## c-Si
GFN1-xTB (tight binding) results
average volume per atom: 22.0 Å3/atom
experiment: volume 20.02 Å³/atom (diffraction)

## BaPt5 (space group P6/mmm)
PET-MAD-S 1.6 (machine-learned potential) results
average volume per atom: 19.3 Å3/atom

## tetragonal IrO$_2$ (space group P4$_2$/mnm, No. 136), -1% biaxial strain parallel to (110)
DFT-r2SCAN results
average volume per atom: 10.6 Å3/atom
experiment: unstrained IrO2 (P42/mnm): volume 10.68 Å³/atom (diffraction)

## trigonal MgZn$_2$O$_3$ (space group P3m1, No. 156), -1.5% biaxial strain parallel to (10$\bar{1}$0)
rigid-ion Morse (force field) results
average volume per atom: 11.6 Å3/atom

## trigonal FeRhNi$_2$ (space group P3m1, No. 156)
RPBE results
average volume per atom: 12.5 Å3/atom

## alpha-MgCl$_2$ (space group R$\bar{3}$m, No. 166), +3% biaxial strain parallel to (0001)
PET-OMat-S+D3(BJ) (machine-learned potential) results
average volume per atom: 23.0 Å3/atom
experiment: unstrained MgCl2 (R-3m): volume 21.88 Å³/atom (diffraction)

## theta-Al2O3 (space group C2/m)
rigid-ion Morse (force field) results
average volume per atom: 8.9 Å3/atom
experiment: volume 9.37 Å³/atom (diffraction)

## La2FeAlO6 (space group P4/mmm)
MACE-MPA-0 (machine-learned potential) results
average volume per atom: 11.7 Å3/atom

## monoclinic TiTaGeSi$_3$ (space group C2, No. 5), pressurized to 3 GPa
PET-OMat-S (machine-learned potential) results
average volume per atom: 14.6 Å3/atom

## rhombohedral TiSiC$_2$ (space group R3m, No. 160), +1.5% biaxial strain parallel to (0001)
PET-OMat-S+D3(BJ) (machine-learned potential) results
average volume per atom: 11.9 Å3/atom

## siderite (FeCO$_3$) (space group R$\bar{3}$c, No. 167), -1.6% biaxial strain parallel to (0001)
DFT-PBE results
average volume per atom: 9.7 Å3/atom
experiment: unstrained FeCO3 (R-3c): volume 9.75 Å³/atom (diffraction)

## monoclinic MnNiP$_2$O$_8$ (space group P2$_1$/m, No. 11)
PBE+U results
average volume per atom: 11.2 Å3/atom